First-principles data

| compound | space group | system | method | theoretical E_g [eV] | experiment |
|---|---|---|---|---|---|
| francium potassium lanthanum iodide Fr2KLaI6 | Fm-3m, No. 225 | - | SCAN+rVV10 | 3.9 | - |
| Cd6S5Se | C222, No. 21 | - | PBEsol | 0.9 | - |
| cesium potassium silver oxide CsKAg2O4 | C2, No. 5 | -1% (001) biaxial strain | r2SCAN | 1.6 | - |
| defect chalcopyrite CdAl2Se4 | - | - | GW (G₀W₀@r2SCAN) | 3.6 | band gap = 3.08 eV (13 K, optical energy gap) |
| NaZrPO5 | C2/c | - | RS-DDH | 7.2 | - |
| Sr2AgZn intermetallic | P4/mmm, No. 123 | - | LDA | 0.0 | - |
| Be2SnSiAs4 | I-4 | +0.8% biaxial strain in the (110) plane | r2SCAN | 0.9 | - |
| calcium cadmium oxide CaCdO2 | P4/mmm, No. 123 | - | HSE06 | 1.8 | Cd0.5Ca0.5O (alloy, Fm-3m): optical gap = 2.83 eV |
| niobium titanium nitride NbTiN | P31m, No. 157 | with the lattice vectors of NbVN | HSE06 | 0.0 | - |
| Ba6Sr2MgCa3 intermetallic | Imm2, No. 44 | - | HSE06 | 0.0 | - |
| Mg3ZnO4 | Pmmm | -3% uniaxial strain along [010] | HSE06 | 4.9 | - |
| MgCu2GeSe4 | I-42m | -1.5% uniaxial strain along [001] | evGW0@r2SCAN | 1.0 | - |